DFT (r2SCAN) predicts that a neutral Ga-on-In antisite (site 2 of 3) in In3Ga2N5 (R3m) (30-atom cell) has a calculated maximum bandgap in the neighbourhood of the Fermi energy of 0.341 eV and a calculated energy gap between occupied and unoccupied states of 0.341 eV.
DFT-PBEsol predicts that a neutral missing Al atom (next to 4 As) in In₃Al₃P₂As₄ (C222, No. 21) (supercell of 24 atoms) has a calculated maximum bandgap in the neighbourhood of the Fermi energy of 0.752 eV and a calculated energy gap between occupied and unoccupied states of 0.000 eV.
HSE12s gives a neutral Ti-on-Pt antisite in TiPtS₄ (P-3m1, No. 164) (supercell of 36 atoms) a calculated maximum bandgap in the neighbourhood of the Fermi energy of 0.724 eV and a calculated energy gap between occupied and unoccupied states of 0.724 eV.
HISS predicts that neutral interstitial Se in YTlSeTe (R3m, No. 160) (supercell of 28 atoms) has a calculated maximum bandgap in the neighbourhood of the Fermi energy of 1.746 eV and a calculated energy gap between occupied and unoccupied states of 1.746 eV.
hybrid DFT (HSE06) predicts that Br substituting for C (site 3 of 4) in 8H-SiC (P63mc) (3.12% Br) has a calculated maximum bandgap in the neighbourhood of the Fermi energy of 1.819 eV and a calculated energy gap between occupied and unoccupied states of 0.000 eV. Experimentally, undoped SiC (8H, P63mc) has a band gap of 2.86 eV (indirect, exciton gap).
DFT (LDA) predicts that rock-salt InN (Fm-3m, No. 225) has a calculated maximum bandgap in the neighbourhood of the Fermi energy of 0.249 eV and a calculated energy gap between occupied and unoccupied states of 0.249 eV. In the lab, InN (phase not stated) shows a band gap of 0.7 eV (298 K, low doping, approximate).
hybrid DFT (HSE06) predicts that Bi replacing Sc in scheelite-type ScVO₄ (I4₁/a, No. 88) (site fraction 1/8) has a calculated maximum bandgap in the neighbourhood of the Fermi energy of 3.351 eV and a calculated energy gap between occupied and unoccupied states of 3.351 eV. As measured, undoped ScVO4 (I41/amd) has an optical gap of 3.49 eV (77 K, lowest band of the luminescence excitation spectrum).
DFT (LDA) predicts that zinc-blende MgSe (F-43m, No. 216) has a calculated maximum bandgap in the neighbourhood of the Fermi energy of 2.259 eV and a calculated energy gap between occupied and unoccupied states of 2.259 eV. Experiment gives MgSe (F-43m) a band gap of 4.05 eV (zinc blende, 300 K).
DD-r2SCANH gives Al₃BP₂As₂ (R3m, No. 160) a calculated maximum bandgap in the neighbourhood of the Fermi energy of 1.575 eV and a calculated energy gap between occupied and unoccupied states of 1.575 eV.
DD-PBE0 gives P substituting for N in La4NS3Cl3 (P63mc) (1 in 4) a calculated maximum bandgap in the neighbourhood of the Fermi energy of 3.598 eV and a calculated energy gap between occupied and unoccupied states of 3.598 eV.
PBEsol+D3(BJ) gives Se replacing S in BeZn₂STe₂ (P6₃mc, No. 186) (site fraction 1/8) a calculated maximum bandgap in the neighbourhood of the Fermi energy of 0.527 eV and a calculated energy gap between occupied and unoccupied states of 0.527 eV.
hybrid DFT (HSE06) predicts that Ga replacing Zn (site 3 of 6) in Mg₂Zn₆S₅Se₃ (P3m1, No. 156) (site fraction 1/18) has a calculated maximum bandgap in the neighbourhood of the Fermi energy of 1.798 eV and a calculated energy gap between occupied and unoccupied states of 0.000 eV.
hybrid DFT (HSE06) gives Ca substituting for Y in SrY2O4 (Fd-3m) (1 in 8) a calculated maximum bandgap in the neighbourhood of the Fermi energy of 4.837 eV, a calculated energy gap between occupied and unoccupied states of 0.000 eV, a net spin magnetisation per cell of 1 Bohr magnetons and a largest local magnetic moment (spin contribution) of 0.159 Bohr magnetons. Experimentally, undoped SrY2O4 (Pnma) has a band gap of 6.1 eV (vacuum-ultraviolet reflectance).
DD-r2SCANH gives Te replacing Ge in alpha-quartz GeO₂ (P3₁21, No. 152) (site fraction 1/9) a calculated maximum bandgap in the neighbourhood of the Fermi energy of 6.435 eV and a calculated energy gap between occupied and unoccupied states of 6.435 eV. As measured, undoped GeO2 (hexagonal, quartz type, P3121) has a band gap of 6.6 eV.
GAM gives Lu₃Au₃Sb₄ (I-43d, No. 220) (remark: doubtful: the k-points may have missed a band edge, or a crossing of bands) a calculated maximum bandgap in the neighbourhood of the Fermi energy of 0.241 eV and a calculated energy gap between occupied and unoccupied states of 0.241 eV.
hybrid DFT (HSE06) predicts that Ag replacing Pt in K₃PtH₅ (P4/mbm, No. 127) (site fraction 1/4) has a calculated maximum bandgap in the neighbourhood of the Fermi energy of 1.803 eV, a calculated energy gap between occupied and unoccupied states of 1.320 eV, a net spin magnetisation per cell of 1 Bohr magnetons and a largest local magnetic moment (spin contribution) of 0.213 Bohr magnetons.